Compound & Space group & Case & Method & Remark & Result & lab value \\
\hline
Co4InBi & P-6m2 & - & PBEsol & - & density of states within about 0.2 eV of the Fermi energy 1.730 states/eV per atom; spin polarization P close to the Fermi level -61.96 %; highest spin magnetic moment among all atomic sites 1.307 μ_B & - \\
B2 ZrRu & Pm-3m & - & PET-OMAD-S (machine-learned potential) & - & shear modulus (VRH average) 77.20 GPa; Young's modulus (Voigt–Reuss–Hill average) 203.2 GPa; C11 331.9 GPa; C12 109.8 GPa; C44 60.30 GPa; VRH Poisson's ratio 0.316 & - \\
PbCoNa₂O₄ & C2/m, monoclinic & - & PET-OMat-S (machine-learned potential) & - & lowest optical phonon frequency at Γ (imaginary shown as negative) 123.6 cm-1 & - \\
Mn3Ga & Pm-3n & - & SevenNet-l3i5 (machine-learned potential) & not the ground state & speed of sound (longitudinal, polycrystalline) 6.170 km/s; shear sound speed (polycrystalline) 2.936 km/s; Debye characteristic temperature from elastic data 432.7 K & - \\
GaInS₂ & - & two-dimensional structure, biaxially strained in plane by +3% & PBEsol & doubtful & ionization energy 6.33 eV & - \\
In2TeSe & R3m & at 8 GPa & PBE+D3(BJ) & - & V/N 26.8 Å^3/atom & - \\
Zn₂MgO₃ & Imm2, orthorhombic & - & HSE06@PBE & - & calculated min. direct gap 3.143 eV & Zn2MgO3 (alloy, P63mc): band gap = 3.99 eV (film, optical transmission) \\
lead(II) chloride (PbCl₂) & Fm3̄m, cubic & +3% strain applied along the [110] axis & HSE06 & - & calculated min. direct gap 5.161 eV & PbCl2 (Pnma): band gap = 4.86 eV (probably a direct gap, at an unstated temperature, from optical spectra, on microcrystals embedded in NaCl) \\
TiZrN₂ & P4/mmm, tetragonal & (110) biaxial strain, ε = +0.5% & PBEsol & - & out-of-plane strain ε⊥ for the (110) orientation -0.183 % & - \\
PbMnBaAs & Imm2, orthorhombic & - & vdW-DF-cx & doubtful: it includes the strain energy of another functional's geometry & enthalpy of formation -0.37 eV/atom & - \\
bismuth antimonate (BiSbO₄) & Cmmm, orthorhombic & (001) biaxial strain, ε = -0.8% & MACE-MPA-0 (machine-learned potential) & - & strain energy 1.437 meV/atom; half-trace of the in-plane stress tensor (compression negative) -1.964 GPa & - \\
ZnBaPF & P4/nmm, tetragonal & - & SevenNet-0 (machine-learned potential) & - & enthalpy of formation -1.88 eV/atom & - \\